DFT results

* zinc tin trioxide (C2/m, #12): DFT-r2SCAN mean electronic relative permittivity 3.977, long-wavelength refractive index (mean over directions) 1.994
* Sr$_2$AlGeP (P2$_1$/m, #11): PET-OMAD-S (machine-learned potential) energy of formation -0.76 eV per atom
* Tl$_4$H$_3$F (I4/mmm, #139): DFT-r2SCAN lowest optical phonon at the zone centre (negative if imaginary) -844.0 cm⁻¹
* caesium hexafluorocobaltate(IV) (Fm$\bar{3}$m, #225): WC (remark: doubtful: it includes the strain energy of another functional's geometry) energy of formation -2.44 eV per atom
* Al$_4$SbAs$_3$ (P2$_1$, #4): HSE03 calculated band gap 0.52 eV
* OsPd5 (Cmmm): MACE-MPA-0 (machine-learned potential) lowest optical phonon at the zone centre (negative if imaginary) 80.50 cm⁻¹
* manganese cobalt silicide MnCoSi$_2$ (P4/mmm, #123): DFT-HSE06 calculated band gap 0.00 eV
* Ta2HfAsP2 (Amm2), on the lattice of Ta2NbAsP2: optB88-vdW density of states within about 0.2 eV of the Fermi level 0.667 states/eV per atom
* Ti-Ta-Mn compound TiTa$_2$Mn (P4/mmm, #123): DFT (LDA) calculated band gap 0.00 eV
* zirconium nickel arsenide ZrNiAs (P6$_3$/mmc, #194): DFT-PBEsol (remark: without LO-TO splitting) top optical phonon 339 cm⁻¹
* Co3Si (P63/mmc): GFN1-xTB (tight binding) (remark: without LO-TO splitting) top optical phonon 403 cm⁻¹
* gamma-tellurium(IV) oxide: DFT-PBEsol (remark: without LO-TO splitting) top optical phonon 776 cm⁻¹ [experiment: TeO2 (P41212): highest zone-centre phonon = 786 cm⁻¹ (at 85 K, by Raman scattering, on a single crystal)]
* PbIn$_4$P$_4$Se (R3m, #160): r2SCAN+rVV10 energy of formation -0.29 eV per atom
* thorium nitride chloride (R$\bar{3}$m, #166): DFT-HSE06 calculated band gap 3.03 eV [experiment: ThNCl (P4/nmm): band gap = 3.79 eV (UV-vis diffuse reflectance)]
* Ga5P4Sb (R3m), at 6 GPa: SG4 lowest optical phonon at the zone centre (negative if imaginary) 31.60 cm⁻¹
* B$_2$Cl$_3$I$_3$ (Pm, #6), pressure: 1.5 GPa: HSE06+D3 lowest optical phonon at the zone centre (negative if imaginary) 26.49 cm⁻¹